DFT results

- titanium carbide (TiC) [P-6m2]: DFT (LDA) V/N 10.2 Å^3/atom [experiment: TiC (Fm-3m): volume = 10.13 Å³/atom (diffraction)]
- alpha-quartz SiO2 [P3121], -1% uniaxial strain along [0001]: SevenNet-l3i5 (machine-learned potential) V/N 13.3 Å^3/atom [experiment: unstrained SiO2 (P3221): volume = 12.55 Å³/atom (diffraction)]
- Cs2HgSe [Fm-3m]: DFT-PBE V/N 42.1 Å^3/atom
- AgAsIIn [R3m], -1.5% biaxial strain in the (11-20) plane: DFT (LDA) V/N 29.3 Å^3/atom